formula, space group, system, method, remark, result, expt.
sulvanite Cu3NbS4, P-43m, temperature: 300, Boltzmann equation in PET-OMAD (on a structure that the potential relaxed and DFT didn't), -, mean lattice thermal conductivity at 300 K by the Boltzmann equation in a learned potential 4.57 W/(m K), "thermal conductivity = 2.71 W/(m K) (polycrystal, 323 K, laser flash)"
Ra5Cu2As2F6, R-3m, -, PBEsol, -, density 7.33 g/cm³, -
Cs2NaSbCl6, R3m, -, r2SCAN+rVV10, -, calculated band gap 3.77 eV, -
half-Heusler LuPtSb, -, -, "r2SCAN+rVV10 with independent particles and r2SCAN+rVV10's gap, where absorption reaches 1 per μm", -, photon energy at which absorption reaches 1 per μm 0.40 eV, -
Sr2RhTaO6, I4/m, -, HSE06, -, calculated band gap 3.03 eV, -
NbOI2, Pmn21, temperature: 300, r2SCAN+D4, -, "lattice thermal conductivity in r2SCAN with dispersion forces at 300 K in the best direction 18.0 W/(m K); lattice thermal conductivity in its worst direction at 300 K by the Boltzmann equation in r2SCAN 0.85 W/(m K); ratio of the lattice thermal conductivity in r2SCAN with dispersion forces at 300 K in the best direction to that in the worst 21.3; mean lattice thermal conductivity with one isotope of each element at 300 K by the Boltzmann equation in r2SCAN 10.20 W/(m K); mean width of the phonons, as a share of their frequency, in r2SCAN with dispersion forces at 300 K 1.3 %; share of the lattice thermal conductivity that is tunnelling between modes at 300 K by the Boltzmann equation in r2SCAN 1 %", -
RbAc2CuSe4, Cmcm, -, r2SCAN, -, density 5.98 g/cm³; energy above competing phases 11 meV/atom; cohesive energy 4.55 eV/atom, -
Ag3SbTe4, I-42m, -, r2SCAN, -, volume 33.2 Å³ per atom, -
6H-PbI2, -, -, r2SCAN+rVV10, -, calculated least direct gap 2.59 eV, "PbI2 (hexagonal, P-3m1): band gap = 2.32 eV (298 K)"
TlAuCl4, C2/c, -, optB86b-vdW, -, formation energy -0.75 eV per atom, -
BaPdGe3, I4mm, -, r2SCAN, -, width of the hyperbolic range of photon energy 0.00 eV; chroma C* 3; lightness L* 76; redness a* 1; yellowness b* -3; least plasma energy over polarisations 3.89 eV, -
BaSn4Te5, I4/mmm, temperature: 300, "PET-OMAD, anharmonic (SCPH) (on a structure that the potential relaxed and DFT didn't)", -, "lowest static frequency in the superlattice at 300 K by SCPH in a learned potential 5 cm⁻¹; static frequency of the softest mode that doubles the cell at 300 K by SCPH in a learned potential 9 cm⁻¹; static frequency of the lowest optical mode at Γ, if it's polar, at 300 K by SCPH in a learned potential 8 cm⁻¹; anharmonicity σ at 300 K by SCPH in a learned potential 0.45; vibrational free energy at 300 K by SCPH in a learned potential -90.1 meV per atom; temperature from which it is stable by SCPH in a learned potential 250 K", -
LuRh6SiAs3, P-6m2, -, r2SCAN, -, volume 15.1 Å³ per atom, -
BaSeCl6, R-3m, -, LDA, -, depth of absorption at 30.4 nm by TDDFT 152.7 nm; depth of absorption at 58.4 nm by TDDFT 8.0 nm; reflectance at 30.4 nm by TDDFT 0.47 %; reflectance at 58.4 nm by TDDFT 14.6 %; depth of absorption at 30.4 nm over that at 58.4 nm 19.0, -
Lu2ScSe4, Cmmm, -, r2SCAN+rVV10, -, magnetic moment 0.00 μB per atom, -
W3SiP2, P-62m, -, r2SCAN, -, phonon-limited resistivity at 300 K 18.1 μΩ cm, -
LiPHF5, P1, -, r2SCAN, -, formation energy -2.51 eV per atom, -
Na2Cu2ZrS4, C2/m, -, r2SCAN, -, formation energy -1.23 eV per atom, -
ThRu2Zn2, I4/mmm, -, r2SCAN, -, density 10.24 g/cm³; cohesive energy 4.53 eV/atom; states at Fermi level 0.23 per eV per atom, -
Ti2AlB2, P-6m2, -, r2SCAN, -, volume 12.0 Å³ per atom, -
LaSi2, P6/mmm, -, r2SCAN, -, volume 21.7 Å³ per atom, -
SrZn3ZrN4, P42/m, -, "r2SCAN with independent particles and HSE06's gap, where absorption reaches 1 per μm", "by direct transitions alone, 0.18 eV above the indirect gap", photon energy at which absorption reaches 1 per μm 2.96 eV, -
MnPtI6, P312, -, r2SCAN+U, -, largest atomic moment 4.60 μB; magnetisation 0.00 T; lead of parallel spins over the best other order -0.6 meV per magnetic atom, -
BaIn2Te4, C222, -, r2SCAN+rVV10, -, volume 39.5 Å³ per atom, -
Ca3GeN, Pm-3m, -, r2SCAN+rVV10, -, density 3.15 g/cm³; energy above competing phases -4 meV/atom; cohesive energy 4.00 eV/atom; states at Fermi level 0.59 per eV per atom, -
SrZn3O4, P63mc, -, r2SCAN, -, density 5.26 g/cm³; cohesive energy 4.10 eV/atom, -
HfOsBe2, P4/mmm, -, r2SCAN, -, formation energy -0.20 eV per atom, -
CsTeSe, Cm, -, r2SCAN+rVV10, -, density 4.60 g/cm³; energy above competing phases 107 meV/atom; cohesive energy 2.76 eV/atom, -
ordered MnSe0.5S0.5, Pmmn, -, r2SCAN, -, density-of-states mass of the electrons 2.07 mₑ; electron mass in the lightest direction 0.64 mₑ; electron mass in the heaviest direction 2.51 mₑ; electrons' distance to the next band at their edge 0.00 eV; density-of-states mass of the holes 0.54 mₑ; hole mass in the lightest direction 0.27 mₑ, -
Na2ZnGe5, I-42d, -, r2SCAN, -, density 4.76 g/cm³; energy above competing phases -17 meV/atom; cohesive energy 3.01 eV/atom, -
AlBr2O4(ClO2), C2, -, r2SCAN, -, magnetic moment 0.00 μB per atom, -
Li2TiS3, C2/c, -, r2SCAN+rVV10, -, calculated Kane energy of the transition across the least direct gap 0.00 eV; calculated height of the onset of absorption above the band gap 0.35 eV, -